Simulation summary

Q: What does DFT-LDA give for SnGe3Si2N8 (Pm)?
A: The average volume per atom is 12.0 Å³/atom.

Task: estimate the r2SCAN+D3(BJ) result for triclinic NbS8TaW2 (No. 1) ((100)-plane biaxial strain: -3%).
Answer: average volume per atom 17.7 Å³/atom

Q: What does BLYP give for fcc Cu (at a pressure of 6 GPa)?
A: The DOS within ~0.2 eV of E_F is 0.286 states/eV per atom and the average Fermi velocity is 11.56 10⁵ m/s.

Task: estimate the optB88-vdW result for trigonal MoS2Te2W (No. 156) (sheared by +6.75% between the [1-100] and [0001] axes).
Answer: theoretical energy gap 0.00 eV

Task: estimate the GGA-PBE result for hexagonal AsHf9Mn3Re (No. 194).
Answer: ΔH_f -0.26 eV atom⁻¹

Q: What does MACE-MPA-0 (machine-learned potential) give for rhombohedral Co3Ni2Si10 (No. 166) ((11-20)-plane biaxial strain: -2.4%)?
A: The average volume per atom is 12.8 Å³/atom.

Task: estimate the GGA-PBE result for orthorhombic Au4P4PbSi (No. 38).
Answer: average volume per atom 21.0 Å³/atom

Q: What does DFT-LDA give for monoclinic Sb4Se3Te3 (No. 8)?
A: The min. Te–1NN distance is 2.958 angstrom and the distance from Te to its farthest first-shell neighbor is 3.426 angstrom.

Q: What does DFT-LDA give for CdI2-type PtSe2 ((0001)-plane biaxial strain: +1%) (remark: without LO-TO splitting)?
A: The highest Γ-point phonon frequency is 222 cm⁻¹.

Task: estimate the GGA-PBE result for MnZn3 (P4/mmm) (+0.8% biaxial strain in the (001) plane).
Answer: average volume per atom 13.9 Å³/atom
In experiments on unstrained MnZn3 (Pm-3m), the volume is 14.38 Å³/atom (diffraction).

Q: What does GGA-PBEsol give for NbWTi2O8 (Pm) (+3.6% biaxial strain in the (100) plane)?
A: The DOS within ~0.4 eV of E_F is 0.510 states/eV per atom, the E(ε) − E(0) is 23.59 meV/atom and the average in-plane stress (tensile positive) is 9.704 GPa.

Q: What does GGA-PBE give for orthorhombic MoO9W2 (No. 65)?
A: The theoretical smallest direct gap is 1.005 eV.